Simulation summary

compound; space group; case; functional; remark; result; experiment
B6O; R-3m; -1% biaxial strain in the (0001) plane; HSE06@PBE; -; computed band gap E_g 2.9 eV; -
Nb2CuRu; P4/mmm; -; PBEsol; -; "crystal density 9.611 g/cc; mean nearest-neighbor separation 2.706 Å; lattice parameter a 2.970 Å; lattice parameter c 6.865 Å; average distance from the Nb site to its 14 nearest neighbors 2.889 Å"; -
hcp Os; -; at 1.5 GPa; PBEsol; -; "lattice parameter a 2.725 Å; lattice parameter c 4.306 Å; crystal density 22.82 g/cc; mean nearest-neighbor separation 2.666 Å; smallest first-neighbour distance of osmium 2.666 Å; distance from Os to its farthest first-shell neighbor 2.725 Å"; Os (hcp, P63/mmc) at ambient pressure: a = 2.735, c = 4.318 Å, density = 22.48 g/cm³ (298 K)
L12 Rh3Nb; -; -; PBEsol; without LO-TO splitting; highest-frequency Γ mode without LO–TO splitting 222 cm^-1; -
B1 ZnO; -; -; PBE+D3; -; computed band gap E_g 1.0 eV; ZnO (wurtzite, P63mc): band gap = 3.2 eV
Tl; P6_3/mmc; -; PBE; -; "density of electronic states g(E) within roughly 0.2 eV on either side of the Fermi level 0.442 states/eV per atom; mean Fermi speed 10.73 10⁵ m/s"; -
zinc-blende ZnS; F-43m; +2.4% biaxial strain in the (001) plane; PBE; -; computed smallest direct gap 2.046 eV; unstrained ZnS (zinc blende, F-43m): band gap = 3.7 eV
NaNCO; R3m; -; LDA; -; ΔE_f -1.1 eV per atom; formation enthalpy = -405 kJ/mol, or -1.05 eV/atom (298.15 K, critically evaluated thermochemical data)
NiCuAl2; P4/mmm; -; r2SCAN; -; "elastic constant C13 133.8 GPa; elastic constant C33 192.0 GPa; elastic constant C44 125.7 GPa; direction-averaged ω_p 6.651 eV; Drude plasma frequency for light polarized in the basal plane 6.919 eV; c-axis unscreened plasma energy 6.081 eV"; -
ω-Ti; -; +0.75% shear strain between [11-20] and [0001]; GFN1-xTB (tight binding); -; "ΔE vs. the undeformed cell 0.070 meV atom⁻¹; σ_shear 0.151 GPa"; -
perovskite TaKO3; -; +1.5% biaxial strain in the (001) plane, other dimensions held; PBEsol; -; "mean nearest-neighbor separation 2.177 Å; smallest first-neighbour distance of tantalum 1.995 Å; distance from Ta to its farthest first-shell neighbor 2.025 Å"; -
BAlP2; R3m; -; PBEsol; -; computed band gap E_g 0.4 eV; -